Simulation summary

| formula | symmetry | system | functional | remark | result | experimental value |
|---|---|---|---|---|---|---|
| In2GaAl3P6 | P-4m2 | -3% biaxial strain in the (110) plane, other dimensions held | HSE06@PBE | - | calculated smallest direct gap 2.156 eV | - |
| W | - | - | r²SCAN | - | volume 16.0 Å³ per atom | volume = 15.85 Å³/atom (298 K, diffraction) |
| zinc-blende BP | F-43m | -3% uniaxial strain along [110] | PBE+D3 | doubtful | volume 11.3 Å³ per atom | unstrained BP (F-43m): volume = 11.77 Å³/atom (diffraction) |
| Ta4Ru2C3N3 | P-62m | - | WC | doubtful | density of states within about 0.4 eV of the Fermi level 0.548 states/eV per atom | - |
| FeSe | R3̄m, No. 166 | - | r²SCAN | - | density of states within about 0.4 eV of the Fermi level 0.693 states/eV per atom; largest spin moment on one atom 3.128 μB | - |
| CdZnSeTe | R3m, No. 160 | +1.6% biaxial strain in (0001), no Poisson relaxation | Stillinger-Weber (force field) | - | energy relative to the unstrained cell 5.341 meV/atom; mean in-plane stress, positive in tension 1.880 GPa | - |
| L11 CoPt | R-3m | no spin | GGA-PBEsol | - | density of states within about 0.4 eV of the Fermi level 2.141 states/eV per atom; energy relative to the ferromagnetic start 318.5 meV per Co atom | - |
| SnSi₂O₆ | C222, No. 21 | - | PW91 | - | volume 16.5 Å³ per atom | - |